CaH4P2O8 (P-1): calculated and measured properties

Formation energy
- calculated, r2SCAN+rVV10: -2.12 eV/atom
- calculated, DFT-r2SCAN: -2.08 eV/atom
- calculated, PBE0: -2.028 eV/atom
- experiment: -744.4 kcal/mol, or -2.152 eV/atom (formation enthalpy, 298 K, precipitate)

Volume
- calculated, PBE0: 10.3 Å³/atom
- calculated, r2SCAN+rVV10: 9.76 Å³/atom
- calculated, DFT-r2SCAN: 10 Å³/atom
- experiment: 10.05 Å³/atom (diffraction)

Density
- calculated, PBE0: 2.51 g/cm³
- calculated, r2SCAN+rVV10: 2.66 g/cm³
- calculated, DFT-r2SCAN: 2.59 g/cm³
- experiment: 2.58 g/cm³ (triclinic)